{"formula": "CrFePt2", "sg": "Pmma", "xc": "PET-OMat-S (machine-learned potential)", "cell volume per atom [Å3/atom]": 13}
{"formula": "ordered Hg0.4Cd0.6Te", "sg": "R3m", "xc": "DFT (PBEsol)", "formation enthalpy [eV atom⁻¹]": -0.3}
{"formula": "α-lithium nitride", "case": "biaxial ε_∥ = +2%, (0001) plane", "xc": "AM05", "cell volume per atom [Å3/atom]": 11, "observed": "unstrained Li3N (P6/mmm): volume 11.36 Å³/atom (diffraction)"}
{"formula": "potassium hexafluoroaluminate (K3AlF6)", "sg": "I4/m", "xc": "rev-vdW-DF2", "electron effective mass m* [mₑ]": 0.55}
{"formula": "KNaCu2TeSe", "sg": "P-3m1", "case": "[11-20]–[1-100] shear strain: +3.6%", "xc": "DFT (PBEsol)", "strain energy [meV atom⁻¹]": 2.672, "stress in shear [GPa]": 1.083}
{"formula": "Ba6MgAu", "sg": "I4/mmm", "xc": "WC", "remark": "doubtful: it includes the strain energy of another functional's geometry", "formation enthalpy [eV atom⁻¹]": -0.1}
{"formula": "Zr4NiPt3Ge4", "sg": "Pm", "case": "-1.5% uniaxial strain along [010]", "xc": "DFT (r2SCAN)", "cell volume per atom [Å3/atom]": 17}
{"formula": "Sc6Ru4FeCo", "sg": "P4/mmm", "case": "+1% uniaxial deformation along [100]", "xc": "hybrid DFT (HSE06)", "remark": "doubtful: the cell isn't fully relaxed", "net magnetization [Bohr magnetons per atom]": 0.3}